Calculated properties

With DFT-r2SCAN, we obtain for CdHgSTe in #123 (under 3 GPa) an average DOS within approximately ±0.2 eV of the Fermi level of 0.211 states/eV per atom and a ⟨v_F⟩ of 8.309 10⁵ m/s. Calculations on Mn in I4/mmm (at 6 GPa) with DFT-PBEsol yield an average DOS within approximately ±0.2 eV of the Fermi level of 1.410 states/eV per atom and a ⟨v_F⟩ of 4.226 10⁵ m/s. With SCAN, we obtain for TaNbAsP in Imm2 (+2% uniaxial strain along [100]) (remark: doubtful) an average DOS within approximately ±0.2 eV of the Fermi level of 0.140 states/eV per atom. With DFT-r2SCAN, we obtain for Fe2CoNi in #123 ((001) plane strained biaxially by -1%) an average DOS within approximately ±0.2 eV of the Fermi level of 0.886 states/eV per atom, a ⟨v_F⟩ of 3.358 10⁵ m/s, a near-E_F spin polarization of -70.93 % and a maximum local spin moment of 3.260 μB. With DFT-PBE, we obtain for NiPt in #166 an average DOS within approximately ±0.2 eV of the Fermi level of 1.512 states/eV per atom, a ⟨v_F⟩ of 3.231 10⁵ m/s, a near-E_F spin polarization of -69.70 % and a maximum local spin moment of 0.805 μB. As measured, Ni0.5Pt0.5 (alloy, Fm-3m) has an ordered moment of 0.28 μB (for Ni, magnetic diffuse neutron scattering). With rev-vdW-DF2, we obtain for AlPbTe in #166 an average DOS within approximately ±0.2 eV of the Fermi level of 0.550 states/eV per atom. Calculations on PtSTe in #156 (under 0.5 GPa) with optB88-vdW yield an average DOS within approximately ±0.2 eV of the Fermi level of 0.262 states/eV per atom and a ⟨v_F⟩ of 4.583 10⁵ m/s. With DFT (LDA), we obtain for AgO in #131 an average DOS within approximately ±0.2 eV of the Fermi level of 0.441 states/eV per atom and a ⟨v_F⟩ of 3.582 10⁵ m/s. With DFT-r2SCAN, we obtain for Ni2Cu3 in #12 (uniaxial ε_[100] = -3%, ε_⊥ = 0) (remark: doubtful: the average over energy may be far from the value at the Fermi level itself, and can even change the other way) an average DOS within approximately ±0.2 eV of the Fermi level of 0.711 states/eV per atom. Calculations on NiCuZn2 in #47 with DFT-r2SCAN yield an average DOS within approximately ±0.2 eV of the Fermi level of 0.377 states/eV per atom and a ⟨v_F⟩ of 6.980 10⁵ m/s. Calculations on CaMg2Al2 in #8 (at the lattice parameters of BaMg2Al2) with DFT-PBE yield an average DOS within approximately ±0.2 eV of the Fermi level of 0.448 states/eV per atom. With RPBE, we obtain for W3MoC4 in Amm2 (+2.25% uniaxial strain along [100]) an average DOS within approximately ±0.2 eV of the Fermi level of 0.174 states/eV per atom, a strain energy of 9.247 meV per atom and a σ (uniaxial, tension positive) of 12.33 GPa.